{"compound": "tetragonal K₂Cu₄NiCoS₅", "space_group": "I-4m2", "method": "r2SCAN meta-GGA", "elastic shear modulus [GPa]": 25, "tensile modulus [GPa]": 64}
{"compound": "orthorhombic Cr₂CoP₃", "space_group": "Pnma", "method": "r2SCAN meta-GGA", "elastic shear modulus [GPa]": 101, "tensile modulus [GPa]": 209}
{"compound": "Ge2ON2", "space_group": "C2/c", "method": "r2SCAN meta-GGA", "elastic shear modulus [GPa]": 32, "tensile modulus [GPa]": 81}
{"compound": "hexagonal SrCuAs", "space_group": "P6₃/mmc", "method": "r2SCAN+U", "elastic shear modulus [GPa]": 46, "tensile modulus [GPa]": 111}
{"compound": "cubic SnCl₂", "space_group": "Fm-3m", "method": "r2SCAN meta-GGA", "elastic shear modulus [GPa]": 12, "tensile modulus [GPa]": 32}
{"compound": "FeCo3", "space_group": "Immm", "method": "r2SCAN meta-GGA", "elastic shear modulus [GPa]": 111, "tensile modulus [GPa]": 281}
{"compound": "monoclinic Cu₃ZnTe₄", "space_group": "Cm", "method": "r2SCAN+rVV10", "elastic shear modulus [GPa]": 23, "tensile modulus [GPa]": 60}
{"compound": "hexagonal LuCoO₃", "space_group": "P6₃cm", "method": "r2SCAN+U", "elastic shear modulus [GPa]": 70, "tensile modulus [GPa]": 186}
{"compound": "orthorhombic BaCaAu₂As₂", "space_group": "Pnnm", "method": "r2SCAN+rVV10", "elastic shear modulus [GPa]": 34, "tensile modulus [GPa]": 86}
{"compound": "rhombohedral CsZr₃F₁₃", "space_group": "R-3m", "method": "r2SCAN+rVV10", "elastic shear modulus [GPa]": 24, "tensile modulus [GPa]": 62}
{"compound": "ScZrMn3Co", "space_group": "Cmc21", "method": "r2SCAN meta-GGA", "elastic shear modulus [GPa]": 62, "tensile modulus [GPa]": 151}
{"compound": "Ta2MnIr3GaGe2", "space_group": "P3m1", "method": "r2SCAN meta-GGA", "elastic shear modulus [GPa]": 48, "tensile modulus [GPa]": 132}
{"compound": "monoclinic LaTaTcO₆", "space_group": "C2/m", "method": "r2SCAN meta-GGA", "elastic shear modulus [GPa]": 76, "tensile modulus [GPa]": 201}
{"compound": "hexagonal TiMn₂GaC₂", "space_group": "P6₃/mmc", "method": "r2SCAN meta-GGA", "elastic shear modulus [GPa]": 116, "tensile modulus [GPa]": 283}
{"compound": "rhombohedral Ac₂InWO₃N₃", "space_group": "R3", "method": "r2SCAN meta-GGA", "elastic shear modulus [GPa]": 71, "tensile modulus [GPa]": 185}
{"compound": "α-PbCl2-type MnF₂", "measured": "MnF2 (P42/mnm): shear modulus 30 GPa (single crystal, Voigt-Reuss-Hill average of measured single-crystal constants)", "method": "r2SCAN+U", "elastic shear modulus [GPa]": 29, "tensile modulus [GPa]": 79}
{"compound": "ZnWS4", "space_group": "I-4", "method": "r2SCAN+rVV10", "elastic shear modulus [GPa]": 16, "tensile modulus [GPa]": 38}
{"compound": "cubic Ta₁₅CrC₁₆", "space_group": "Im-3m", "method": "r2SCAN meta-GGA", "elastic shear modulus [GPa]": 222, "tensile modulus [GPa]": 545}
{"compound": "scheelite-type ZrGeO₄", "method": "r2SCAN meta-GGA", "elastic shear modulus [GPa]": 98, "tensile modulus [GPa]": 256}
{"compound": "trigonal K₂₄Al₂Si₂Sb₆P₆Te", "space_group": "P-3", "method": "r2SCAN meta-GGA", "elastic shear modulus [GPa]": 8, "tensile modulus [GPa]": 20}
{"compound": "orthorhombic FeRuSi", "space_group": "Pnma", "method": "DFT (PBEsol)", "elastic shear modulus [GPa]": 128, "tensile modulus [GPa]": 333}
{"compound": "Zr7B8N3", "space_group": "P-3m1", "method": "r2SCAN meta-GGA", "elastic shear modulus [GPa]": 209.1, "tensile modulus [GPa]": 490}
{"compound": "orthorhombic Co₃MnO₄", "space_group": "Pmn2₁", "method": "r2SCAN+U", "elastic shear modulus [GPa]": 32, "tensile modulus [GPa]": 89}
{"compound": "Be2AlPN4", "space_group": "Pmn21", "method": "r2SCAN meta-GGA", "elastic shear modulus [GPa]": 172, "tensile modulus [GPa]": 412}